{"formula": "Mg2Sc6O", "sg": "Fm-3m", "xc": "HSE06", "theoretical band gap [eV]": 0.00}
{"formula": "Nb10C7", "sg": "C2/m", "xc": "GAM", "theoretical band gap [eV]": 0.00}
{"formula": "Li4BaBi2", "sg": "R-3m", "case": "(10-10) surface, 7.0 Å film", "xc": "HSE12", "remark": "doubtful: the cells may differ in a second way, such as a distortion that only some of them made, so their differences needn't come from the stated change", "theoretical band gap [eV]": 0.38}
{"formula": "Cu2GaAsSe4", "sg": "I-42m", "xc": "N12-SX", "theoretical band gap [eV]": 0.52}
{"formula": "Mg2Cd3S5", "sg": "R-3m", "case": "(11-20) surface, 3.8 Å film", "xc": "HISS", "theoretical band gap [eV]": 2.77}
{"formula": "LiInI4O12", "sg": "P-1", "xc": "r2SCAN+D3(BJ)-ATM", "theoretical band gap [eV]": 3.80, "experiment": "band gap = 4.27 eV (optical diffuse reflectance)"}
{"formula": "CaZnPH(11-20)", "sg": "P63mc", "case": "6.0 Å film", "xc": "HISS", "theoretical band gap [eV]": 2.20}
{"formula": "Ta2Ge", "sg": "I4/mcm", "xc": "HISS", "theoretical band gap [eV]": 0.00, "experiment": "Ta2Ge (phase not stated): band gap = 0 eV (a metal, no gap)"}
{"formula": "In3SbTe2", "sg": "P-3m1", "case": "(10-10) surface, 7.5 Å film", "xc": "HSE06", "theoretical band gap [eV]": 0.63}
{"formula": "BaInSb(001)", "sg": "Pnma", "case": "9.9 Å film", "xc": "HSE06", "theoretical band gap [eV]": 0.00}
{"formula": "SbS2", "sg": "C2/m", "case": "two-dimensional structure, 1 layer", "xc": "GW (G0W0@r2SCAN)", "theoretical band gap [eV]": 2.81}
{"formula": "SrMg2As2", "sg": "P-3m1", "case": "(11-20) surface, 4.4 Å film", "xc": "PBEsol", "theoretical band gap [eV]": 1.40}
{"formula": "LaAg2Zn(11-20)", "sg": "R-3m", "case": "11.4 Å film", "xc": "HSE06", "theoretical band gap [eV]": 0.00}
{"formula": "In5P2As2Sb", "sg": "Cm", "xc": "HISS", "theoretical band gap [eV]": 0.75}
{"formula": "Ti3MoNi2(110)", "sg": "P4/mmm", "case": "8.7 Å film", "xc": "r2SCAN+rVV10", "theoretical band gap [eV]": 0.00}
{"formula": "Ge3Sn2C3", "sg": "Fmm2", "xc": "HSE06", "theoretical band gap [eV]": 0.48}